| Compound | Symmetry | Case | experiment | Method | Remark | Result |
|---|---|---|---|---|---|---|
| 3C-gallium(III) phosphide | - | - | volume = 20.24 Å³/atom (diffraction) | GFN1-xTB (tight binding) | - | atomic volume 22.5 Å³/atom |
| diplatinum silicide | P63/mmc, hexagonal | pressure: 4 GPa | - | PBE | - | density of electronic states g(E) within roughly 0.2 eV on either side of the Fermi level 0.425 states/eV per atom |
| Rb2Bi3 | Fmmm, orthorhombic | - | - | r2SCAN | - | atomic volume 44.4 Å³/atom |
| TaSSe | P-6m2, hexagonal | - | - | rev-vdW-DF2 | without LO-TO splitting | highest optical phonon frequency at Γ 389 1/cm |